PET-OMAD-S (machine-learned potential) gives Sn$_2$Zn$_2$Rb$_3$Cs (#6) an incompressibility of 13 GPa. PBEsol predicts that Ag$_2$LiPt$_5$ (#139) (+1.5% equibiaxial strain in (001)) has an atomic volume of 15.1 Å^3/atom. r2SCAN+rVV10 gives TaSiC$_2$ (#160) a calculated E$_{gap}$ of 0.00 eV. r2SCAN gives delafossite CuLaO$_2$ a calculated E$_{gap}$ of 2.74 eV. PBEsol gives Ni$_2$CoHf$_3$Si$_3$ (#156) an average DOS within approximately ±0.2 eV of the Fermi level of 0.581 states/eV per atom. PBEsol predicts that BiMnLi (#129) (remark: not the ground state) has an elastic modulus C$_{13}$ of 25.27 GPa, an elastic modulus C$_{33}$ of 49.41 GPa, an elastic modulus C$_{44}$ of 13.47 GPa, a largest local spin magnetic moment μ$_{spin}$ of 3.866 μB, an orbital magnetic moment μ$_L$ of the most magnetic species of 0.092 μB and a ν$_{VRH}$ of 0.357. r2SCAN predicts that Cu$_3$Ag$_3$P$_2$S$_8$ (#1) has a m$_h$* (harmonic average over directions) of 0.819 m_e. PET-OMat-S+D3(BJ) (machine-learned potential) predicts that In$_2$NaAgTe$_4$ (#121) has a lowest optical phonon frequency at Γ (imaginary shown as negative) of 25.29 cm-1. SevenNet-l3i5 (machine-learned potential) predicts that Ti$_5$Ni$_2$RhRu$_2$ (#166) has a G$_{Hill}$ of 37.98 GPa, an aggregate Young's modulus Y (VRH) of 106.8 GPa, an elastic modulus C$_{11}$ of 251.9 GPa, an elastic modulus C$_{12}$ of 167.6 GPa, an elastic modulus C$_{13}$ of 147.0 GPa and an elastic modulus C$_{33}$ of 267.4 GPa. MACE-MPA-0 (machine-learned potential) gives GaPt$_6$Cr (#123) a G$_{Hill}$ of 78.03 GPa, an aggregate Young's modulus Y (VRH) of 209.8 GPa, an elastic modulus C$_{11}$ of 305.4 GPa, an elastic modulus C$_{12}$ of 181.7 GPa, an elastic modulus C$_{13}$ of 187.4 GPa and an elastic modulus C$_{33}$ of 295.3 GPa. BLYP gives TaMo2 (Fd-3m) (on the lattice of TaCr2) a calculated E$_{gap}$ of 0.00 eV. MACE-MPA-0 (machine-learned potential) predicts that Y$_3$Te$_2$S$_2$ (#12) has an atomic volume of 30.2 Å^3/atom. PBEsol gives Ir$_4$MoHf$_5$ (#123) an atomic volume of 17.2 Å^3/atom. r2SCAN gives Sn$_3$AuBa (#107) (-3% equibiaxial strain in (001)) an atomic volume of 27.7 Å^3/atom. Experimentally, unstrained Sn3AuBa (I4mm) has a volume of 27.75 Å³/atom (293 K, diffraction). PBEsol gives Sr2Ca2Sb2S (I4/mmm) a CBM effective mass of 0.24 m_e. r2SCAN predicts that La4Ag2MgGa (R-3m) has a calculated density of 6.295 g/cm^3, a mean NN distance of 3.212 Å, a lattice parameter a of 5.411 Å, a cell length c of 27.01 Å and a ⟨d⟩ from the Mg site to its 14 NNs of 3.517 Å. EAM (force field) gives Ti3Ag3Pd2 (R-3m) an incompressibility of 125 GPa. HSE03 predicts that BaCF (#12) has a calculated E$_{gap}$ of 4.32 eV. HSE06+BSE predicts that C10H8N2 (P21/c) (at 1.5 GPa) has a ground-state direct-exciton binding energy of 1.112 eV, a lowest bright exciton energy of 2.924 eV and a n at 589 nm including e–h interaction of 1.997. LDA gives K4CdAs2 (R-3m) a m$_h$* (harmonic average over directions) of 1.883 m_e. HSE06+D3(BJ) predicts that GaSH (#1) has a calculated E$_{gap}$ of 3.14 eV. r2SCAN predicts that TaRuPb$_2$O$_6$ (#123) (+1% equibiaxial strain in (110)) has a net magnetic moment μ of 0.10 μB/atom. PBEsol gives SnBa$_2$GeO$_6$ (#123) an enthalpy of formation of -2.25 eV per atom. optB86b-vdW gives InIrZrMg (#216) an elastic modulus C$_{44}$ of 93.51 GPa, a ν$_{VRH}$ of 0.340, a longitudinal wave velocity of the polycrystalline aggregate of 4.541 km/s, a S-wave velocity of the polycrystalline material of 2.236 km/s and a θ$_D$^el of 285.7 K.